Computed values

crystal; space group; case; functional; remark; calculated band gap [eV]; experiment
zinc metatitanate; Pna21; biaxial ε∥ = +3%, (001) plane; HSEsol; -; 4.36; unstrained ZnTiO3 (R-3): band gap = 3.1 eV
AuAg7InBi; Pm; -; LAK; -; 0.00; -
cadmium metastannate; R32; -; HSE06@PBE; -; 2.03; CdSnO3 (Pnma): band gap = 3.0 eV (powder)
defect chalcopyrite Al2CdTe4; I-4; -; PBE0; -; 3.04; -
MoWO6; Cmcm; biaxial ε∥ = -4.5%, (001) plane; HSE06@PBE; -; 1.65; -
WO3; Pm-3m; -; GW (G₀W₀@LDA); -; 1.19; WO3 (P21/c): band gap = 2.8 eV (approximate)
β-divanadium hydride; C2/m; -; DFT-PBEsol; -; 0.00; VH0.5 (alloy): band gap = 0 eV (a metal, no gap)
GeSi4C5; P3m1; -; DFT-PBEsol; -; 1.37; -
1T-hafnium(IV) selenide; -; biaxial ε∥ = -3%, (0001) plane; optB88-vdW; doubtful: so small a gap may close between the k-points; 0.03; unstrained HfSe2 (P-3m1): band gap = 1.1 eV
Hg4S3Te; I-42m; biaxial ε∥ = +2.4%, (001) plane; DFT-r2SCAN; -; 0.00; -
θ-aluminium oxide; C2/m; -; DFT (LDA); -; 4.76; band gap = 7.4 eV (θ)
GeCTe4; C2; at a pressure of 3 GPa; DFT-r2SCAN; -; 0.00; -
matlockite-type SrFCl; -; biaxial ε∥ = +2.4%, (001) plane; HSE06@PBE; -; 7.42; -
MgZnGe2O6; R3; on the lattice of MgZnSn2O6; DFT-HSE06; -; 3.46; -
cubic lanthanum aluminum oxide; Pm-3m; biaxial ε∥ = -1%, (001) plane; HSE06@PBE; -; 4.92; unstrained LaAlO3 (perovskite): band gap = 5.6 eV (d-state bandgap)
Mg3Sb; Pm-3m; -; rSCAN; -; 0.00; -
VTaO5; Pmc21; using the TaNbO5 cell parameters; rSCAN; -; 1.56; -
SnGeSi2O8; P2/m; biaxial ε∥ = +1.5%, (001) plane; HSE06@PBE; -; 4.18; -
SnZn4SiO8; I-4; using the Zn4GeSiO8 cell parameters; HSE06@PBE; -; 3.79; -
cubic perovskite calcium hafnium oxide; -; -; HSEsol; -; 5.18; -
Al3Ag2; P-3m1; uniaxially strained by -4.5% along [0001], zero transverse strain; DFT (LDA); -; 0.00; -
polar orthorhombic zirconium oxide; -; -; GW (G₀W₀@PBE); -; 5.36; ZrO2 (phase not stated): band gap = 5.8 eV (gate oxide)
24R-carborundum; -; biaxial ε∥ = +2.4%, (0001) plane; GFN1-xTB (tight binding); -; 2.04; unstrained SiC (24R, R3m): band gap = 2.73 eV (indirect, exciton energy gap, free-exciton binding energy not added, low temperature, optical absorption and luminescence)
SiGeO4; P21; -; HSE06@PBE; -; 6.38; -
ferroelectric LiTaO3; R3c; +1.5% biaxial strain in the (0001) plane; DFT-r2SCAN; -; 4.17; unstrained LiTaO3 (R3c): band gap = 4.7 eV
bismuth selenide iodide; Pnma; -; DFT-r2SCAN; -; 1.81; optical gap = 1.28 eV (optical absorption)
Zr3Se2Te4; P3m1; -; PBE+D3(BJ); -; 0.00; -
CdAgMg2; Fm-3m; uniaxial strain ε = +1% along [111]; PBE+D4; -; 0.00; -
SnHfPb2O6; P4/mmm; using the Pb2TiSnO6 cell parameters; MS2; -; 2.59; -
NaH2AlCO5; Imma; -; PBEsol+D3(BJ); -; 5.24; -
GaIn3; Cmmm; at a pressure of 1 GPa; DFT (LDA); -; 0.00; -
AlPtRhFe; Pmmm; at a pressure of 3 GPa; optB88-vdW; -; 0.00; -